According to PBEsol, FePdAs2Se2 (P2_1) (at 10 GPa) has a volume of 15.7 Å³ per atom. At the r2SCAN level, K4HBr3 (P4/mmm) shows a computed band gap of 3.84 eV. According to MACE-MPA-0 (machine-learned potential), Rh2CoPtAl4 (Cmmm) (remark: without LO-TO splitting) has a highest zone-center phonon frequency of 356 cm⁻¹. At the LDA level, Y6GaC2Pb (P4/mmm) shows a formation energy of -0.61 eV per atom. According to PET-OMAD-S (machine-learned potential), alpha-Ca (at 2 GPa) has a volume of 36.7 Å³ per atom. In the lab, Ca (Fm-3m) at ambient pressure shows a volume of 43.93 Å³/atom (298 K, diffraction). According to MEAM (force field), LiMg (P-6m2) (-0.75% biaxial strain in the (10-10) plane) has a lowest optical phonon at the zone centre (negative if imaginary) of 93.10 cm⁻¹. According to r2SCAN, Hf3Mo3C2N4 (P-3m1) (at 20 GPa) has a volume of 10.7 Å³ per atom. According to PBE+D3(BJ), SnPtSe4 (C2/m) (+2.4% biaxial strain in the (100) plane, other dimensions held) has a density of states within about 0.2 eV of the Fermi level of 0.131 states/eV per atom, an energy relative to the unstrained cell of 13.32 meV/atom and a mean in-plane stress, positive in tension of 3.691 GPa. At the PBEsol level, InGa3O6 (Cm) shows a volume of 11.7 Å³ per atom. According to PET-OMat-S (machine-learned potential), Ni2PI (P-6m2) has a shear modulus (Hill average) of 15.69 GPa, a Young's modulus (Hill average) of 44.45 GPa, an elastic constant C11 of 132.3 GPa, an elastic constant C12 of 69.89 GPa, an elastic constant C13 of 66.90 GPa and an elastic constant C33 of 126.0 GPa. According to PW91, ScAlN2 (P4/mmm) has a volume of 10.1 Å³ per atom. At the PBEsol level, BaPt5 (P6/mmm) (under biaxial strain of -0.5% in the (11-20) plane) shows a strain normal to the (11-20) plane of 0.548 %. According to PET-MAD-S 1.6 (machine-learned potential), SiTi (Fm-3m) (under biaxial strain of -1% in the (001) plane) has a lowest optical phonon at the zone centre (negative if imaginary) of 417.5 cm⁻¹. According to MACE-MPA-0 (machine-learned potential), Pb2ZrNbO6 (R3m) has a volume of 14.8 Å³ per atom. According to PBEsol, LiLaBi2 (P4/nmm) (remark: doubtful) has a density of states within about 0.2 eV of the Fermi level of 0.313 states/eV per atom. According to MACE-MPA-0 (machine-learned potential), TaNbMo2Co8 (P3m1) has a shear modulus (Hill average) of 86.02 GPa, a Young's modulus (Hill average) of 228.3 GPa, an elastic constant C11 of 347.1 GPa, an elastic constant C12 of 159.9 GPa, an elastic constant C13 of 158.4 GPa and an elastic constant C33 of 333.0 GPa. At the PBE level, Mn2Fe3Ni5 (P2/m) (under biaxial strain of -1.5% in the (001) plane) shows a density of states within about 0.2 eV of the Fermi level of 0.831 states/eV per atom, a spin polarisation near the Fermi level of -26.33 %, a largest spin moment on one atom of 3.208 μB, an energy relative to the unstrained cell of 5.034 meV/atom and a mean in-plane stress, positive in tension of -3.999 GPa. At the PBEsol level, In2GaPAs2 (P-4m2) shows a formation energy of -0.22 eV per atom. According to PBE, YInN2 (P3m1) (in the unit cell of ScInN2) (remark: doubtful) has a mean electronic relative permittivity of 7.098 and a long-wavelength refractive index (mean over directions) of 2.664. According to PBEsol, FePd3PtNi3 (P-4m2) (in the unit cell of FeCo3PtNi3) has a density of states within about 0.2 eV of the Fermi level of 1.013 states/eV per atom, a spin polarisation near the Fermi level of -33.69 % and a largest spin moment on one atom of 2.726 μB. At the MACE-MPA-0 (machine-learned potential) level, RhPtCd4 (I4/mmm) shows a formation energy of -0.26 eV per atom. According to HSE06, In2PAs (P-4m2) has a computed band gap of 0.47 eV. At the HSE06@PBE level, NaNbS2 (P6_3/mmc) (in the unit cell of NaNbSe2) shows a computed band gap of 0.65 eV. At the LDA level, CoZn5O6 (P3m1) shows a largest spin moment on one atom of 2.373 μB.